Cu₂LiS₄Sb (I4̄2m) / PET-MAD-S 1.6 (machine-learned potential) (remark: without LO-TO splitting) / highest zone-center phonon frequency 382 cm-1
C₁₈H₁₀Cl₂N₂O₄ (P2₁/c), at 4 gigapascals / HSE06+D3(BJ) / volume 8.7 Å³/atom; vs measured: C18H10Cl2N2O4 (P21/c) at ambient pressure: volume = 10.73 Å³/atom (305 K, diffraction)